First-principles data

AlB2-type B2Zr [P6/mmm] by r²SCAN => a-axis length 3.167 angstrom, unit cell dimension c 3.552 angstrom [expt.: a = 3.169, c = 3.53 Å (hexagonal)]
Ge11Si5 [Cm] by r²SCAN => a-axis length 6.848 angstrom, b lattice parameter 3.957 angstrom, unit cell dimension c 25.89 angstrom
Ba3In2O6 [I4/mmm], Tl atom occupying an In lattice site (Tl_In), 1 out of 6 by r²SCAN => a-axis length 4.225 angstrom, unit cell dimension c 21.64 angstrom, average bond length at the dopant site (5 nearest neighbors) 2.200 angstrom, relative change in volume per atom 0.997 %
GaAl2PAs2 [P3m1], Zn substituting for Ga (next to 1 As and 3 P), 1 in 8 by r²SCAN => a-axis length 3.962 angstrom, unit cell dimension c 19.43 angstrom, average bond length at the dopant site (4 nearest neighbors) 2.409 angstrom, relative change in volume per atom -0.063 %
Co3Mn4Rh [I4/mmm] by r²SCAN => a-axis length 4.084 angstrom, unit cell dimension c 11.62 angstrom, mass density 8.556 g/cc, average nearest-neighbor distance ⟨d_NN⟩ 2.491 angstrom, minimum distance between any two atoms 2.476 angstrom
SSe5Sn2Ta [P3m1] by r2SCAN+D3(BJ) => a-axis length 3.689 angstrom, unit cell dimension c 18.52 angstrom
AgCa4Mg [P4/mmm], In atom occupying a Mg lattice site (In_Mg), 11.1% In substitution by r²SCAN => a-axis length 3.787 angstrom, unit cell dimension c 13.73 angstrom, average bond length at the dopant site (12 nearest neighbors) 3.514 angstrom, relative change in volume per atom -0.422 %
AlAsGa2N2 [P3m1], Si atom occupying an Al lattice site (Si_Al) (3-fold site), 1 out of 6 by r²SCAN => a-axis length 3.411 angstrom, unit cell dimension c 17.05 angstrom, average bond length at the dopant site (3 nearest neighbors) 1.883 angstrom, relative change in volume per atom 0.007 %
As2RhZr6 [P31m] by r²SCAN => a-axis length 7.589 angstrom, unit cell dimension c 3.604 angstrom
six-layer hexagonal BaO3Ru, Lu atom occupying a Ba lattice site (Lu_Ba) (site 2 of 2), 1 out of 6 by r²SCAN => a-axis length 5.699 angstrom, unit cell dimension c 13.95 angstrom, relative change in volume per atom -0.999 %
Ba2Bi2Zn [Cmc21], Se atom occupying a Bi lattice site (Se_Bi) (8-fold site), 1 out of 12 by r²SCAN => a-axis length 4.875 angstrom, b lattice parameter 18.50 angstrom, unit cell dimension c 8.547 angstrom, average bond length at the dopant site (2 nearest neighbors) 3.336 angstrom, relative change in volume per atom -0.159 %
Co3Fe5Pt8 [Pm] by PBEsol => a-axis length 5.363 angstrom, b lattice parameter 3.696 angstrom, unit cell dimension c 11.04 angstrom
BeAg2SiTe4 [I-4], Zn substituting for Ag (site 1 of 2), 1 in 16 by r²SCAN => a-axis length 6.249 angstrom, unit cell dimension c 11.52 angstrom, average bond length at the dopant site (4 nearest neighbors) 2.687 angstrom, relative change in volume per atom 0.144 %
layered perovskite O4Sr2V, Na atom occupying a vanadium lattice site (Na_V), 1 out of 5 by r²SCAN => a-axis length 3.872 angstrom, unit cell dimension c 12.57 angstrom, average bond length at the dopant site (6 nearest neighbors) 2.151 angstrom, relative change in volume per atom 3.111 %
Bi2O9Si3 [P63/m] by r²SCAN => a-axis length 6.836 angstrom, unit cell dimension c 9.518 angstrom
RbSr2O6I [R-3], Se substituting for I, 1 in 4 by r²SCAN => a-axis length 6.276 angstrom, unit cell dimension c 14.31 angstrom, average bond length at the dopant site (6 nearest neighbors) 1.801 angstrom, relative change in volume per atom -1.490 %
Pd3Sb4U3 [I-43d] by PBEsol => a-axis length 9.587 angstrom [expt.: a = 9.684 Å]
Ta2V3Mo [R-3m] by r²SCAN => a-axis length 5.096 angstrom, unit cell dimension c 12.34 angstrom
Fe7GaN2 [Fm-3m] by r²SCAN => a-axis length 7.592 angstrom
L12 Rh3Ti, Zn atom occupying a Rh lattice site (Zn_Rh), 1 out of 24 by r²SCAN => a-axis length 3.821 angstrom, average bond length at the dopant site (12 nearest neighbors) 2.716 angstrom, relative change in volume per atom -0.002 %
Sc4CoZnGa2 [R-3m], Cd substituting for Zn, 1 in 4 by r²SCAN => a-axis length 4.682 angstrom, unit cell dimension c 22.90 angstrom, average bond length at the dopant site (14 nearest neighbors) 3.096 angstrom, relative change in volume per atom 1.096 %
Ge6InTe8 [R-3] by r2SCAN+rVV10 => a-axis length 9.766 angstrom, unit cell dimension c 16.58 angstrom, mass density 5.717 g/cc, average nearest-neighbor distance ⟨d_NN⟩ 2.716 angstrom, average layer spacing d_avg 5.527 angstrom
Bi2Te3-type In2Te3 by r2SCAN+D3(BJ) => a-axis length 4.267 angstrom, unit cell dimension c 29.34 angstrom [expt.: a = 4.27, c = 29.65 Å (tetradymite type, high-pressure phase)]
O5RuW [Amm2] by r²SCAN => a-axis length 3.728 angstrom, b lattice parameter 3.913 angstrom, unit cell dimension c 12.32 angstrom, mass density 6.740 g/cc, average nearest-neighbor distance ⟨d_NN⟩ 1.876 angstrom, minimum distance between any two atoms 1.779 angstrom